Calculated properties

CaB$_{2}$HfO$_{6}$ (No. 167)
functional: HSE06
cell parameter a: 4.902 Å
unit-cell parameter c: 32.91 Å
D$_{calc}$: 4.891 g/cm^3
average nearest-neighbour interatomic distance: 1.548 Å

MoGeSi (I4mm)
functional: LDA
average DOS within approximately ±0.2 eV of the Fermi level: 0.124 states/eV per atom

Pt-Pd-Zn-Ag compound Pt$_{4}$Pd$_{4}$ZnAg (No. 12)
functional: vdW-DF2
remark: doubtful: it includes the strain energy of another functional's geometry
enthalpy of formation: -0.01 eV atom⁻¹

Cd$_{2}$Sn$_{2}$SSe$_{3}$ (No. 156)
functional: HSE06
computed minimum vertical band gap: 1.498 eV

Ga4C2SSe (I-4)
functional: PET-OMAD-S (machine-learned potential)
polycrystalline shear modulus in the Voigt-Reuss-Hill approximation: 63.67 GPa
polycrystalline Young's modulus (Hill): 157.9 GPa
c$_{11}$: 162.7 GPa
c$_{12}$: 66.21 GPa
c$_{13}$: 73.91 GPa
c$_{33}$: 159.3 GPa

ordered Ti$_{2}$Mg$_{0.25}$Cd$_{0.75}$ (No. 12)
functional: PBEsol
average distance from Mg to its 4 nearest neighbors: 2.815 Å
average distance from Cd to its 4 nearest neighbors: 2.815 Å

cobalt aluminum indium germanide Co$_{4}$AlIn$_{2}$Ge (No. 47), +4.5% isotropic strain within the (001) plane
functional: CHGNet 0.3.0 (machine-learned potential)
strain-induced change in total energy: 30.26 meV atom⁻¹
avg. in-plane stress (+ = tension): 7.434 GPa

Ge$_{5}$S$_{2}$Se$_{2}$Te (No. 160)
functional: PBEsol
incompressibility: 49 GPa

Ba2TeCl2 (P-3m1)
functional: WC
wavenumber of the lowest-lying optical phonon at the Brillouin zone centre (negative if imaginary): 62.77 cm^-1

15R-SiC, -0.8% isotropic strain within the (11$\bar{2}$0) plane
functional: HSE06
cell parameter a: 3.057 Å
unit-cell parameter c: 37.40 Å
D$_{calc}$: 3.282 g/cm^3
average nearest-neighbour interatomic distance: 1.871 Å
smallest first-neighbour distance of silicon: 1.869 Å
longest Si–X distance (X = first-shell neighbor): 1.878 Å
experimental value: unstrained SiC (15R, R3m): density 3.21 g/cm³; unstrained SiC (15R1 (cchch stacking), R3m): a = 3.073, c = 37.7 Å (hexagonal axes)

Sc-Ta-Ti-Fe compound Sc$_{2}$TaTi$_{3}$Fe$_{6}$ (No. 107)
functional: HSE06
V/N: 13.6 Å³ per atom

ordered MgSe$_{0.5}$Te$_{0.5}$ (No. 166), -2.4% biaxial strain in (0001), no Poisson relaxation
functional: HSEsol
computed minimum vertical band gap: 2.085 eV

calcium gadolinium indium sulfide CaGd$_{2}$InS (No. 123)
functional: PBEsol
remark: not the ground state
enthalpy of formation: -0.94 eV atom⁻¹

AgTlGeSe$_{4}$ (No. 82)
functional: HLE17
computed minimum vertical band gap: 0.741 eV

indium gallium aluminum antimonide In$_{2}$Ga$_{2}$AlSb$_{5}$ (No. 44)
functional: PET-OMAD-S (machine-learned potential)
V/N: 30.9 Å³ per atom

calcium titanium nitride CaTi$_{2}$N$_{3}$ (No. 71)
functional: MACE-MPA-0 (machine-learned potential)
incompressibility: 151 GPa

francium thallium niobium sulfide FrTl$_{2}$NbS$_{4}$ (No. 121)
functional: PBEsol
static ε$_{r}$: 15.0

V-W compound VW (No. 221)
functional: BEEF-vdW
enthalpy of formation: -0.07 eV atom⁻¹

Hf-Pd-Ga compound Hf$_{4}$PdGa (No. 97)
functional: PET-MAD-S 1.6 (machine-learned potential)
V/N: 19.7 Å³ per atom

magnesium nickel oxide MgNiO$_{2}$ (No. 47), -4.5% [001] uniaxial strain, lateral dimensions fixed
functional: r2SCAN
ω$_{max}$(Γ) of the simulation cell: 650.3 cm^-1
maximum spin magnetic moment on a single atom: 1.555 μ_B
strain-induced change in total energy: 25.17 meV atom⁻¹
stress along the uniaxial loading direction (positive for tension): -21.61 GPa

Al4N3P (P3m1), at 12 GPa
functional: PBEsol
remark: without LO-TO splitting
top zone-centre optical mode: 795 cm^-1

Ag-Cu-Al compound Ag$_{2}$Cu$_{5}$Al (No. 139)
functional: r2SCAN
basal-plane resistivity due to electron-phonon scattering at 300 K: 4.565 μΩ cm
phonon-induced electrical resistivity in the c direction at 300 K: 4.759 μΩ cm
electron-phonon coupling constant λ: 0.229
electronic mean free path at T = 300 K: 20.50 nm

ordered GaTe$_{0.5}$Se$_{0.5}$ (No. 187)
functional: HSE06+D3
computed band gap: 1.02 eV
experimental value: GaTe0.5Se0.5 (alloy, monoclinic, C2/m): band gap 1.8 eV (nanostructure, photoluminescence)

lutetium indium gallium nitride LuInGa$_{2}$N$_{4}$ (No. 156)
functional: mBEEF
m$_{h}$* (harmonic average over directions): 0.706 mₑ